Q: What does HSE06 give for Rb4OBr2 (space group I4/mmm)?
A: The theoretical smallest direct gap is 1.71 eV and the theoretical electronic band gap Eg with SOC included is 1.71 eV.

Q: What does GW (G0W0@r²SCAN) give for MoTe2 (space group P-6m2)?
A: The theoretical smallest direct gap is 1.33 eV, the Z_VBM is 0.73, the QP renormalization factor Z_CBM is 0.74, the theoretical electronic band gap Eg with SOC included is 1.10 eV and the theoretical min. direct gap (incl. SOC) is 1.23 eV.
When MoTe2 (P63/mmc) is measured, the smallest direct gap is 1.06 eV (spectroscopic ellipsometry). When MoTe2 (phase not stated) is measured, the band gap is 1.0 eV (bulk).

Task: estimate the HSE06 result for SrAu2SiS4 (space group I222).
Answer: theoretical smallest direct gap 2.29 eV, theoretical electronic band gap Eg with SOC included 1.51 eV and theoretical min. direct gap (incl. SOC) 2.22 eV

Q: What does HSE06 give for FrAlH4 (space group I41/amd)?
A: The theoretical smallest direct gap is 5.66 eV, the theoretical electronic band gap Eg with SOC included is 5.51 eV and the theoretical min. direct gap (incl. SOC) is 5.64 eV.

Q: What does GW (G0W0@r²SCAN) give for NiAs-type MgTe?
A: The theoretical smallest direct gap is 3.40 eV, the Z_VBM is 0.79, the QP renormalization factor Z_CBM is 0.80, the theoretical electronic band gap Eg with SOC included is 1.84 eV and the theoretical min. direct gap (incl. SOC) is 3.16 eV.
Experiment gives MgTe (F-43m) a band gap of 3.5 eV (quoted in the Experimental column of Table 1). Experiment gives MgTe (phase not stated) a band gap of 3.49 eV.

Task: estimate the HSE06 result for LiAl(PO4)(OH) (space group P-1).
Answer: theoretical smallest direct gap 7.97 eV and theoretical electronic band gap Eg with SOC included 7.94 eV

Q: What does HSE06 give for Ba2CuUS5 (space group Cmc21)?
A: The theoretical smallest direct gap is 1.16 eV.

Q: What does HSE06 give for TlHgRu2O8 (space group C2/m)?
A: The theoretical smallest direct gap is 0.54 eV.

Task: estimate the HSE06 result for Na2CaHgF8 (space group P2/m).
Answer: theoretical smallest direct gap 0.98 eV and theoretical electronic band gap Eg with SOC included 0.94 eV

Task: estimate the HSE06 result for CeCl2F2 (space group Cmmm).
Answer: theoretical smallest direct gap 2.27 eV, theoretical electronic band gap Eg with SOC included 2.04 eV and theoretical min. direct gap (incl. SOC) 2.20 eV

Q: What does GW (G0W0@r²SCAN) give for diamond (C)?
A: The theoretical smallest direct gap is 7.60 eV, the Z_VBM is 0.84 and the QP renormalization factor Z_CBM is 0.85.
When it is measured, the smallest direct gap is 7.4 eV (diamond, 298 K).

Q: What does HSE06 give for C6H5NO5S (space group P-1)?
A: The theoretical smallest direct gap is 4.81 eV and the theoretical electronic band gap Eg with SOC included is 4.77 eV.

Task: estimate the HSE06 result for TlAcUO6 (space group P-31c).
Answer: theoretical smallest direct gap 3.59 eV, theoretical electronic band gap Eg with SOC included 3.34 eV and theoretical min. direct gap (incl. SOC) 3.37 eV

Q: What does HSE06 give for S (space group P3221)?
A: The theoretical smallest direct gap is 3.12 eV and the theoretical electronic band gap Eg with SOC included is 2.91 eV.
When S (orthorhombic, Fddd) is measured, the band gap is 2.6 eV.

Task: estimate the HSE06 result for Co3Fe(PO4)4 (space group Pm).
Answer: theoretical smallest direct gap 2.85 eV

Task: estimate the HSE06 result for Cs2La2Ti3O10 (space group Fmm2).
Answer: theoretical smallest direct gap 3.80 eV and theoretical electronic band gap Eg with SOC included 3.54 eV

Task: estimate the r²SCAN+rVV10 result for Hg2ReO5 (space group P-1).
Answer: theoretical smallest direct gap 1.86 eV and theoretical electronic band gap Eg with SOC included 1.68 eV

Q: What does HSE06 give for RbCeNbO5 (space group C2/c)?
A: The theoretical smallest direct gap is 3.97 eV, the theoretical electronic band gap Eg with SOC included is 3.83 eV and the theoretical min. direct gap (incl. SOC) is 3.85 eV.

Q: What does r2SCAN give for Ag3SbSe3 (space group P21/c)?
A: The theoretical smallest direct gap is 1.44 eV and the theoretical electronic band gap Eg with SOC included is 1.31 eV.

Q: What does HSE06 give for CuCrHfS4 (space group Imma)?
A: The theoretical smallest direct gap is 1.11 eV and the theoretical electronic band gap Eg with SOC included is 1.11 eV.

Task: estimate the HSE06 result for Na2Tl(CO3)(PO4) (space group P21/m).
Answer: theoretical smallest direct gap 2.97 eV, theoretical electronic band gap Eg with SOC included 2.98 eV and theoretical min. direct gap (incl. SOC) 2.98 eV

Task: estimate the HSE06 result for RbCu2MnCl8 (space group P-1).
Answer: theoretical smallest direct gap 1.70 eV

Q: What does HSE06 give for MgZn2SeO6 (space group C2/c)?
A: The theoretical smallest direct gap is 3.54 eV and the theoretical electronic band gap Eg with SOC included is 3.51 eV.

Task: estimate the GW (G0W0@r²SCAN) result for LaRhTeO6 (space group P-31c).
Answer: theoretical smallest direct gap 4.08 eV, Z_VBM 0.74, QP renormalization factor Z_CBM 0.80, theoretical electronic band gap Eg with SOC included 3.94 eV and theoretical min. direct gap (incl. SOC) 4.04 eV

Task: estimate the HSE06 result for Rb2ICl (space group R-3m).
Answer: theoretical smallest direct gap 4.88 eV, theoretical electronic band gap Eg with SOC included 4.54 eV and theoretical min. direct gap (incl. SOC) 4.54 eV

Q: What does HSE06 give for Sr3In2As4 (space group Pnnm)?
A: The theoretical smallest direct gap is 0.80 eV and the theoretical electronic band gap Eg with SOC included is 0.72 eV.

Q: What does HSE06 give for Sr2BeUS5 (space group Cmc21)?
A: The theoretical smallest direct gap is 1.89 eV.

Task: estimate the HSE06 result for KLiGeO3 (space group Cmcm).
Answer: theoretical smallest direct gap 5.42 eV and theoretical electronic band gap Eg with SOC included 5.38 eV

Task: estimate the HSE06 result for BiCoO3 (space group Pnma).
Answer: theoretical smallest direct gap 2.04 eV and theoretical electronic band gap Eg with SOC included 1.95 eV
In the lab, BiCoO3 (tetragonal perovskite, P4mm) shows a band gap of 1.7 eV (powder, soft X-ray emission and absorption).

Q: What does HSE06 give for Li2BaSbH (space group Cmcm)?
A: The theoretical smallest direct gap is 1.26 eV, the theoretical electronic band gap Eg with SOC included is 1.16 eV and the theoretical min. direct gap (incl. SOC) is 1.16 eV.

Task: estimate the GW (G0W0@r²SCAN) result for SrZr(PO4)2 (space group P-1).
Answer: theoretical smallest direct gap 7.54 eV, Z_VBM 0.79, QP renormalization factor Z_CBM 0.82, theoretical electronic band gap Eg with SOC included 7.46 eV and theoretical min. direct gap (incl. SOC) 7.54 eV

Q: What does r²SCAN+U give for BaGa2UI8 (space group P2/m)?
A: The theoretical smallest direct gap is 0.81 eV and the theoretical electronic band gap Eg with SOC included is 0.86 eV.